Calculated properties

crystal & space group & theory & remark & energy of formation [eV/atom] & measured \\
\hline
intermetallic CuTi & Cmcm & PET-MAD-S 1.6 (machine-learned potential) & doubtful: it relaxed to a cell whose proportions differ from the given one's by over 8% & -0.08 & CuTi (P4/nmm): formation enthalpy -22.2 kJ/mol (powder, calorimetry) \\
hafnium titanium tantalum nitride (HfTi$_2$Ta$_2$N$_5$) & R3m & LAK & doubtful: it includes the strain energy of another functional's geometry & -1.43 & - \\
ScGe$_2$SbSe$_5$ & P3m1 & PET-OMat-S (machine-learned potential) & doubtful: it includes the strain energy of another functional's geometry & -0.62 & - \\
Ba$_2$OTe & P3m1 & SevenNet-0 (machine-learned potential) & - & -1.90 & - \\
strontium titanium niobium selenide (Sr$_2$TiNbSe$_6$) & P$\bar{3}$m1 & DFT (r2SCAN) & doubtful: it includes the strain energy of another functional's geometry & -1.49 & - \\
PbMoCSn & P3m1 & DFT (LDA) & doubtful: it includes the strain energy of another functional's geometry & 0.82 & - \\
VSiC2 & P3m1 & PW91 & doubtful: it includes the strain energy of another functional's geometry & 0.00 & - \\
Ag3PO3 & R3c & MACE-MPA-0 (machine-learned potential) & - & -0.92 & - \\
hafnium tungsten zirconium sulfide (HfWZr$_2$S$_8$) & C2/m & MACE-MPA-0 (machine-learned potential) & - & -1.25 & - \\
SnGe$_2$SiO$_8$ & Pmmm & DFT (r2SCAN) & - & -2.05 & - \\
GaSb$_3$Se$_2$Te$_4$ & Cm & DFT (r2SCAN) & doubtful: it includes the strain energy of another functional's geometry & -0.19 & - \\
ordered Si$_{0.5}$Ge$_{0.5}$ & Cm & DFT (r2SCAN) & - & 0.01 & - \\